Computed values

ordered ZnGe0.5Si0.5N2 (No. 6), neutral nitrogen-on-zinc antisite defect (4-fold site), 32-atom host supercell | r2SCAN | calculated largest eigenvalue gap in the neighborhood of the Fermi level: 1.041 eV | calculated energy separation between the highest filled and lowest empty states: 1.041 eV
ordered Sc0.625In0.375N (No. 47), neutral nitrogen vacancy (site 3 of 4), 32-atom host supercell | HSE06 | calculated largest eigenvalue gap in the neighborhood of the Fermi level: 1.106 eV | calculated energy separation between the highest filled and lowest empty states: 0.000 eV
Ba2SrO3 (No. 70), substitutional nitrogen on the oxygen site (site 1 of 2), 1 of 12 replaced | HISS | calculated largest eigenvalue gap in the neighborhood of the Fermi level: 3.299 eV | calculated energy separation between the highest filled and lowest empty states: 3.299 eV | total spin magnetic moment of the cell: 1 μ_B
chalcopyrite CuGaS2 (No. 122), substitutional palladium on the copper site, 1 of 8 replaced | HSE06 (remark: doubtful: the run may have ended in a false, metastable or unconverged electronic or spin state) | calculated largest eigenvalue gap in the neighborhood of the Fermi level: 1.268 eV | calculated energy separation between the highest filled and lowest empty states: 0.000 eV [experiment: undoped CuGaS2 (chalcopyrite, I-42d): band gap 2.4 eV]
BaReF6 (R-3m), Mn substituting for Re, 1 in 8 | DD-r²SCANH (remark: doubtful) | calculated largest eigenvalue gap in the neighborhood of the Fermi level: 4.623 eV
ilmenite-type ZnTiO3 (No. 148), substitutional germanium on the titanium site, 1 of 8 replaced | EV93 | calculated largest eigenvalue gap in the neighborhood of the Fermi level: 3.276 eV | calculated energy separation between the highest filled and lowest empty states: 3.276 eV [experiment: undoped ZnTiO3 (R-3): band gap 3.1 eV]
AgNCO (No. 63), neutral nitrogen vacancy, 32-atom host supercell | r²SCAN+D3(BJ) | calculated largest eigenvalue gap in the neighborhood of the Fermi level: 1.724 eV | calculated energy separation between the highest filled and lowest empty states: 0.085 eV [experiment: undoped AgNCO (Cmcm): optical gap 4.0 eV (optical)]
MgBeZn2Te4 (No. 156) | DD-PBE0 | calculated largest eigenvalue gap in the neighborhood of the Fermi level: 2.601 eV | calculated energy separation between the highest filled and lowest empty states: 2.601 eV
alpha-K2Bi8Se13, substitutional arsenic on the selenium site (site 4 of 7), 1 of 26 replaced | LDA | calculated largest eigenvalue gap in the neighborhood of the Fermi level: 0.538 eV | calculated energy separation between the highest filled and lowest empty states: 0.000 eV [experiment: undoped K2Bi8Se13 (β, P21/m): optical gap 0.54 eV (approximate value, optical)]
cubic CdS (No. 216) | PBE0 | calculated largest eigenvalue gap in the neighborhood of the Fermi level: 2.759 eV | calculated energy separation between the highest filled and lowest empty states: 2.759 eV [experiment: band gap 2.41 eV (cubic)]
Rb2Ag2GeS4 (No. 15), substitutional sodium on the silver site (site 1 of 2), 1 of 8 replaced | DD-RSH-CAM | calculated largest eigenvalue gap in the neighborhood of the Fermi level: 4.000 eV | calculated energy separation between the highest filled and lowest empty states: 4.000 eV
CaBi2O4 (No. 12) | r2SCAN | calculated largest eigenvalue gap in the neighborhood of the Fermi level: 2.237 eV | calculated energy separation between the highest filled and lowest empty states: 2.237 eV
Pt3NiO8, 2D form | PBEsol | calculated largest eigenvalue gap in the neighborhood of the Fermi level: 0.802 eV | calculated energy separation between the highest filled and lowest empty states: 0.802 eV
In3Ga4P4As3 (R3m) | HSE06 | calculated largest eigenvalue gap in the neighborhood of the Fermi level: 0.911 eV | calculated energy separation between the highest filled and lowest empty states: 0.911 eV
open-framework Si (Si24) | r2SCAN | calculated largest eigenvalue gap in the neighborhood of the Fermi level: 0.698 eV | calculated energy separation between the highest filled and lowest empty states: 0.698 eV [experiment: band gap 1.3 eV (open-framework Si24, quasidirect)]
ordered Mg0.25Zn0.75S0.5Se0.5 (No. 6), neutral sulfur vacancy (next to 4 Zn), 32-atom host supercell | PBEsol | calculated largest eigenvalue gap in the neighborhood of the Fermi level: 1.977 eV | calculated energy separation between the highest filled and lowest empty states: 1.977 eV
Pb2TiSnO6 (R3), In substituting for Pb (site 2 of 2), 1 in 8 | HSE06 | calculated largest eigenvalue gap in the neighborhood of the Fermi level: 2.929 eV | calculated energy separation between the highest filled and lowest empty states: 0.292 eV | total spin magnetic moment of the cell: 1 μ_B | largest local spin magnetic moment μ_spin: 0.232 μ_B
Ga2Al5PAs6 (Cm), neutral P-on-Ga antisite (next to 4 As), 28-atom cell | optB86b-vdW | calculated largest eigenvalue gap in the neighborhood of the Fermi level: 0.481 eV | calculated energy separation between the highest filled and lowest empty states: 0.134 eV
CsCaSbCl6 (No. 149), substitutional lead on the antimony site, Pb doping level: 16.7% | PBEsol (remark: doubtful: the moment doesn't fit the electron count, so bands are partly filled on this k-mesh) | calculated largest eigenvalue gap in the neighborhood of the Fermi level: 3.470 eV | calculated energy separation between the highest filled and lowest empty states: 0.000 eV
β-Y2Si2O7 (C2/m) | GW (G0W0 from HSE06) | calculated largest eigenvalue gap in the neighborhood of the Fermi level: 7.508 eV | calculated energy separation between the highest filled and lowest empty states: 7.508 eV
CaY2O4 (No. 63) | DSH | calculated largest eigenvalue gap in the neighborhood of the Fermi level: 6.196 eV | calculated energy separation between the highest filled and lowest empty states: 6.196 eV
InAl3As4 (I212121), neutral Li interstitial, 32-atom cell | TASK | calculated largest eigenvalue gap in the neighborhood of the Fermi level: 2.316 eV | calculated energy separation between the highest filled and lowest empty states: 0.000 eV
brownmillerite Ca2Al2O5, substitutional selenium on the oxygen site (site 3 of 3), 1 of 20 replaced | evGW0@r²SCAN | calculated largest eigenvalue gap in the neighborhood of the Fermi level: 5.935 eV | calculated energy separation between the highest filled and lowest empty states: 5.935 eV
KFeSSe (No. 3) | HSE06 | calculated largest eigenvalue gap in the neighborhood of the Fermi level: 2.215 eV | calculated energy separation between the highest filled and lowest empty states: 2.215 eV | largest local spin magnetic moment μ_spin: 3.700 μ_B
rock salt MgSe | PBEsol | calculated largest eigenvalue gap in the neighborhood of the Fermi level: 1.765 eV | calculated energy separation between the highest filled and lowest empty states: 1.765 eV [experiment: MgSe (zincblende, F-43m): band gap 4.0 eV]
BaMg2As2 (No. 139), neutral lithium in an interstitial position, 45-atom host supercell | HSE06 (remark: doubtful: the k-mesh, or the interpolation on it, may be too coarse) | calculated largest eigenvalue gap in the neighborhood of the Fermi level: 1.089 eV
Ni2SiO4 spinel, substitutional carbon on the silicon site, 1 of 4 replaced | r2SCAN | calculated largest eigenvalue gap in the neighborhood of the Fermi level: 2.055 eV | calculated energy separation between the highest filled and lowest empty states: 2.055 eV
K4AuCuAs2 (No. 12), neutral interstitial copper, 32-atom host supercell | rev-vdW-DF2 | calculated largest eigenvalue gap in the neighborhood of the Fermi level: 0.655 eV | calculated energy separation between the highest filled and lowest empty states: 0.000 eV
Ga3Al3As5Sb (No. 6), neutral aluminum vacancy (site 2 of 3), 24-atom host supercell | HSE06 | calculated largest eigenvalue gap in the neighborhood of the Fermi level: 0.283 eV | calculated energy separation between the highest filled and lowest empty states: 0.000 eV
Na3InCl6 (No. 163) | DD-r²SCANH | calculated largest eigenvalue gap in the neighborhood of the Fermi level: 7.532 eV | calculated energy separation between the highest filled and lowest empty states: 7.532 eV
HfSn3S4Se4 (P1), Br substituting for S (site 1 of 3), 1 in 12 | HSE06+D3(BJ) | calculated largest eigenvalue gap in the neighborhood of the Fermi level: 0.908 eV | calculated energy separation between the highest filled and lowest empty states: 0.000 eV
BaSn2O3 (No. 15), substitutional sulfur on the oxygen site (site 2 of 2), 1 of 18 replaced | r2SCAN | calculated largest eigenvalue gap in the neighborhood of the Fermi level: 1.324 eV | calculated energy separation between the highest filled and lowest empty states: 1.324 eV